In the lab, BaZnBO3F (P-6) shows a volume of 13.59 Å³/atom (diffraction). PET-MAD-S 1.6 (machine-learned potential) gives BaZnBO3F in P-6 a volume of 14 A^3/atom.
HISS predicts that Cu1 Ir1 Mg4 in #97 (at 10 GPa) has a calculated band gap Eg of 0.0 eV.
SOGGA predicts that TlIn3H4S4 in P1 has a hole effective mass mh* harmonically averaged over directions of 1.481 m₀.
rVV10 gives Pd1 Pt1 S8 Sn2 in #2 (remark: doubtful: it relaxed to a cell whose proportions differ from the given one's by over 8%) an E_f of -0.5 eV per atom.
rVV10 predicts that WTiS2Se2 in P3m1 has a volume of 21 A^3/atom.
HSE06+D3(BJ) predicts that ordered YOI0.5Br0.5 in #12 has a hole effective mass mh* harmonically averaged over directions of 0.711 m₀ and an energy of mixing ΔE_mix (reference states: YOBr and YOI, both in space group R-3m) of -1.700 meV/atom.
OFR2 predicts that Cu2 Pt1 Rh1 in #65 (constrained to the PtAgCu2 lattice) has a net magnetic moment μ of 0.1 Bohr magnetons per atom.
GFN1-xTB (tight binding) gives 3R-niobium diselenide (+1% biaxial strain parallel to (0001)) (remark: doubtful: it relaxed to a cell whose proportions differ from the given one's by over 8%; without LO-TO splitting) a highest-frequency Γ mode without LO–TO splitting of 259 cm^-1.
PET-OMAD-S (machine-learned potential) predicts that Ag1 Cu1 Pt1 in #107 has a lowest zone-center optical phonon frequency (negative if imaginary) of 101.5 cm^-1.
PET-OMat-S (machine-learned potential) gives Li2CrOF5 in Cm a volume of 12 A^3/atom.
PET-OMat-S (machine-learned potential) predicts that BaGa4Ge3 in P4/mmm (remark: without LO-TO splitting) has a highest-frequency Γ mode without LO–TO splitting of 200 cm^-1.
AM05 predicts that Ag3 Mg2 Nb1 in #123 has a volume of 17 A^3/atom.
PBEsol predicts that Nb2 O8 W1 in #8 has an E_f of -2.5 eV per atom.
SevenNet-0+D3(BJ) (machine-learned potential) gives Al1 Li1 O6 Sn2 in #146 an E_f of -2.2 eV per atom.
r2SCAN predicts that CsRbPb2I6 in Pmn21 has a volume of 45 A^3/atom.
When SnO2 (P42/mnm) is measured, the thermal conductivity is 30.3 W/(m K) (ceramic, 311 K, 98% SnO2, bulk density 6.62 g/cm3). When SnO2 (rutile, P42/mnm) is measured, the thermal conductivity is 55 W/(m K) (in the basal plane). When SnO2 (tetragonal, P42/mnm) is measured, the thermal conductivity is 51.4 W/(m K) (single crystal, along c, 298 K, laser flash). r2SCAN predicts that anatase-type tin dioxide has an average lattice thermal conductivity at 300 K of 24.02 W/m-K, a phonon thermal conductivity κph in the plane normal to c at 300 K of 27.06 W/m-K, a c-axis component of the lattice thermal conductivity tensor at 300 K of 17.95 W/m-K and a directionally averaged lattice thermal conductivity at 300 K without isotope scattering of 24.71 W/m-K.
PET-OMat-S (machine-learned potential) gives Ag3 Cu1 V6 in #38 a volume of 15 A^3/atom.
r2SCAN gives ordered Cd0.2Mg0.2Zn0.6S0.2Te0.8 in #8 a volume of 29 A^3/atom.
r²SCAN+D3(BJ) predicts that Sb2S3 in P21/c (-1.6% biaxial strain in the (010) plane) has a lowest zone-center optical phonon frequency (negative if imaginary) of 28.01 cm^-1.
rVV10 predicts that Ga1 H6 Y1 in #166 has a density of electronic states g(E) within roughly 0.2 eV on either side of the Fermi level of 0.082 states/eV per atom.
PBEsol predicts that ordered Cd0.25Zn0.75Se0.5Te0.5 in #6 (-3.6% biaxial (010) strain at constant perpendicular cell length) (remark: without LO-TO splitting) has a highest-frequency Γ mode without LO–TO splitting of 239 cm^-1.
HSE06 gives Mo1 Nb3 Ta2 in #38 a calculated band gap Eg of 0.0 eV.
HISS gives Be1 Cd2 O3 in #44 (constrained to the BeMg2O3 lattice) a calculated band gap Eg of 3.1 eV.
HSE06 predicts that Ba2 Co1 O3 in #71 has an E_f of -2.2 eV per atom.
In the lab, CuGaSe2 (I-42d) shows a = 5.618 Å and a density of 5.57 g/cm³ (chalcopyrite, X-ray density, X-ray diffraction). r2SCAN predicts that chalcopyrite copper gallium diselenide in #122 has a lattice parameter a of 5.611 Å, a c-axis lattice parameter of 11.10 Å, a crystal density of 5.534 g/cm3, an average nearest-neighbor distance ⟨dNN⟩ of 2.415 Å and an average distance between Ga and its 4 nearest neighbours of 2.433 Å.
PET-MAD-S 1.6 (machine-learned potential) gives ordered PtSn0.25Si0.75S in #1 a K0 of 141 GPa.
PBEsol+DMFT gives Co6 Lu1 Mg1 Ti4 in #139 a max. long-lived d moment (PM state) of 0.389 Bohr magnetons, a maximum instantaneous local moment of a d shell of 1.616 Bohr magnetons and a quasiparticle mass enhancement factor m*/mb of 1.552.
PET-OMAD-S (machine-learned potential) gives ordered Hf0.25Zr0.75C in #221 a transverse acoustic velocity vT in polycrystalline form of 4.169 km s⁻¹ and a Debye temperature derived from elastic moduli of 591.3 K.
PBEsol+DMFT predicts that Co2 Nb1 Sb2 V1 in #115 has a max. long-lived d moment (PM state) of 1.980 Bohr magnetons, a maximum instantaneous local moment of a d shell of 2.594 Bohr magnetons and a quasiparticle mass enhancement factor m*/mb of 2.687.
LDA gives CuZnHgBS4 in I-4 (remark: doubtful: the cell and its end members may not have kept one structure) an energy of mixing ΔE_mix (reference states: CuHg2BS4 and CuZn2BS4, both in space group I-4) of -11.96 meV/atom.
SCAN+rVV10 predicts that Al2 Ca1 Ge2 O8 in #147 has an E_f of -2.7 eV per atom.
MN15-L gives Cu3Au-type VPt3 ([111] axis strained uniaxially by +2%) (remark: doubtful) a mean Fermi velocity ⟨vF⟩ of 2.936 10⁵ m/s.